compound & symmetry & case & functional & remark & formation energy [eV/atom] & experimental value \\
\hline
ordered Nb$_{0.5}$Ta$_{0.5}$ & P4/mmm, No. 123 & - & TPSS & - & 0.17 & - \\
CaCoHg & Pmc21 & - & GGA-PBE & - & -0.02 & - \\
CdSnS$_{2}$ (cadmium tin sulfide) & P4mm, No. 99 & - & LDA & - & -0.33 & - \\
KLaTi$_{2}$O$_{6}$ (potassium lanthanum titanium oxide) & Pmm2, No. 25 & - & r²SCAN & - & -3.35 & - \\
HfTiO4 & P-4m2 & - & SevenNet-0 (machine-learned potential) & - & -3.21 & HfTiO4 (orthorhombic alpha-PbO2 type, disordered, Pbcn): formation enthalpy -2034 kJ/mol (powder, 298 K, oxide-melt solution calorimetry with tabulated oxide enthalpies) \\
Ba$_{2}$FeTaO$_{6}$ (barium iron tantalum oxide) & P4/mmm, No. 123 & - & GGA-PBE & - & -2.59 & - \\
O$_{4}$SiTe & Cmmm, No. 65 & - & r²SCAN & doubtful: it includes the strain energy of another functional's geometry & -1.60 & - \\
YNbO$_{4}$ (yttrium niobium oxide) & P$\bar{4}$m2, No. 115 & - & GGA-PBE & doubtful: it includes the strain energy of another functional's geometry & -2.95 & - \\
AlGa3O6 & R-3 & - & LAK & doubtful: it includes the strain energy of another functional's geometry & -2.45 & - \\
Ti4FeIr2Co & R-3m & - & GGA-PBEsol & - & -0.65 & - \\
BGa$_{2}$N$_{4}$Sc & Cm, No. 8 & - & MACE-MPA-0 (machine-learned potential) & - & -0.67 & - \\
In3Ag5O4 & C2/m & - & GGA-PBE & - & -0.27 & - \\
MgPbO$_{2}$ (magnesium lead oxide) & P4mm, No. 99 & - & LDA & doubtful: it includes the strain energy of another functional's geometry & -1.76 & - \\
ZnSnBi2 & R3m & - & GGA-PBEsol & - & 0.11 & - \\
VNbSi$_{4}$ (vanadium niobium silicide) & C2/m, No. 12 & - & SCAN & doubtful: it includes the strain energy of another functional's geometry & -0.36 & - \\
Ru$_{3}$Si$_{2}$ (ruthenium silicide) & P$\bar{6}$m2, No. 187 & - & GGA-PBEsol & - & -0.14 & - \\
tetragonal Sn₄Co₄Cu₅Tm & I4/mcm & - & GGA-PBE & - & -0.06 & - \\
O$_{7}$Sc$_{2}$SiSn & Cm, No. 8 & - & SevenNet-l3i5 (machine-learned potential) & - & -2.76 & - \\
ZrSeTe & P63mc & - & LDA & - & -0.99 & - \\
hexagonal Ni₂NdSi & P6₃/mmc & - & GGA-PBE & - & -0.57 & - \\
SnTiC$_{2}$ (tin titanium carbide) & R$\bar{3}$m, No. 166 & - & r²SCAN & doubtful: it includes the strain energy of another functional's geometry & 0.34 & - \\
tetragonal CaO$_{3}$Ti & - & - & GGA-PBE & - & -3.14 & CaO3Ti (Pnma): formation enthalpy -1660.6 kJ/mol (298 K) \\
orthorhombic LuCeMgGe₂ & Cmmm & - & GGA-PBE & doubtful: it includes the strain energy of another functional's geometry & -0.66 & - \\
V2SbTe2 & P63/mmc & - & PET-OMat-S (machine-learned potential) & doubtful: it includes the strain energy of another functional's geometry & -0.19 & - \\
ZrTa$_{3}$Si$_{2}$ (zirconium tantalum silicide) & Pmc2$_{1}$, No. 26 & - & GGA-PBE & - & -0.60 & - \\
Lu$_{3}$Pt$_{2}$CoBi$_{3}$ intermetallic & Imm2, No. 44 & - & GGA-PBEsol & - & -0.82 & - \\
FeNi intermetallic & Pm$\bar{3}$m, No. 221 & - & SCAN & doubtful: it includes the strain energy of another functional's geometry & -0.01 & - \\
ordered MoSe$_{1.5}$Te$_{0.5}$ & P$\bar{6}$m2, No. 187 & 15% unlike-species pairs, P3m1 ordering & r²SCAN+D3(BJ) & - & -0.62 & - \\
IMgScTe$_{2}$ & I$\bar{4}$m2, No. 119 & - & GGA-PBE & - & -0.93 & - \\
Pt$_{4}$AgAuIn$_{2}$ intermetallic & P4/mmm, No. 123 & - & LDA & - & -0.34 & - \\
TiSnS$_{4}$ (titanium tin sulfide) & Cmmm, No. 65 & - & PET-OMat-S (machine-learned potential) & - & -0.68 & - \\
VSnS$_{4}$ (vanadium tin sulfide) & C2/m, No. 12 & - & LDA & doubtful & -0.67 & - \\